Computed values

At the r²SCAN+rVV10 level, AgAlRhTi (I4̄m2, no. 119) shows a calculated electronic band gap of 0.00 eV.
According to PBEsol+DMFT, niobium digermanide (NbGe₂) (I4/mmm, no. 139) (biaxially strained by -1.5% in the (001) plane) has a calculated electronic band gap of 0.00 eV. Experiment gives unstrained NbGe2 (P6222) a band gap of 0 eV (a metal, no gap).
At the hybrid DFT (HSE06) level, HfPd₂Se₆ (C2/m, no. 12) (biaxially strained by +2% in the (010) plane) shows a calculated electronic band gap of 0.52 eV.
At the hybrid DFT (HSE06) level, Al₂Ga₂InP₅ (I4̄m2, no. 119) (biaxially strained by -1.5% in the (001) plane) shows a calculated electronic band gap of 2.05 eV.
According to hybrid DFT (HSE06), AlCu₂₁Ir₂ (P2/m, no. 10) has a calculated electronic band gap of 0.00 eV.
At the hybrid DFT (HSE06) level, AgCuIn₂S₄ (Fmm2, no. 42) shows a calculated electronic band gap of 1.14 eV.
According to rVV10, Fe₆Ge₆U (P6/mmm, no. 191) has a calculated electronic band gap of 0.00 eV.
At the AM05 level, wolframite-type scandium orthotantalate shows a calculated electronic band gap of 4.13 eV.